compound  space group  system  theory  remark  result  measured
Te-alloyed polar Pca2₁ ZrO2 with Te on 6.25% of cation sites  -  zero external stress, random alloy modelled by one Zr30Te2O64 SQS  HSE06 hybrid DFT  not checked against measurements  lattice constant a 5.292 Å; lattice constant b 5.074 Å; lattice constant c 5.094 Å  -
wurtzite AlN doped with 33.3% Yb on the cation sites  -  zero external stress, random alloy modelled by one Al32Yb16N48 SQS  HSE06 hybrid DFT  not checked against measurements  lattice constant a 3.330 Å; lattice constant c 5.127 Å  -
zinc blende Al0.67Sc0.33N with Be on 18.8% of the cation sites and compensating vacancies on 6.25% of the N sites  -  stress-free, one quasi-random Al23Sc16Be9N45 cell  r2SCAN+rVV10  not checked against measurements  lattice constant a 4.485 Å  -
zinc blende Al0.83Sc0.17N with compensating vacancies on 4.17% of the cation sites and compensating vacancies on 4.17% of the N sites  -  stress-free, one quasi-random Al38Sc8N46 cell  DFT-LDA  -  lattice constant a 4.428 Å  -
polar orthorhombic (Pca21) ZrO2 with Y on 12.5% of the cation sites, Ti on 6.25% of the cation sites and compensating vacancies on 3.12% of the O sites  -  stress-free, one quasi-random Zr26Y4Ti2O62 cell  r2SCAN+rVV10  not checked against measurements; the polar phase is strongly distorted  lattice constant a 5.228 Å; lattice constant b 5.106 Å; lattice constant c 5.112 Å  -
calcium- and hafnium-codoped wurtzite AlN, with 4.17% and 4.17% of cation sites occupied, respectively  -  zero external stress, random alloy modelled by one Al44Ca2Hf2N48 SQS  HSE06 hybrid DFT  not checked against measurements  lattice constant a 3.156 Å; lattice constant c 5.002 Å  -
YCoC2  Amm2  axes a < b < c  GGA-PBEsol  -  lattice constant a 3.541 Å; lattice constant b 4.469 Å; lattice constant c 5.895 Å  a = 3.54, b = 4.52, c = 6.03 Å (on the paper's own axes)
alpha-titanium aluminium carbide 312  -  -  GGA-PBEsol  -  lattice constant a 3.0506 Å; lattice constant c 18.5007 Å  a = 3.075, c = 18.567 Å (312 MAX phase, hexagonal, 300 K, powder XRD)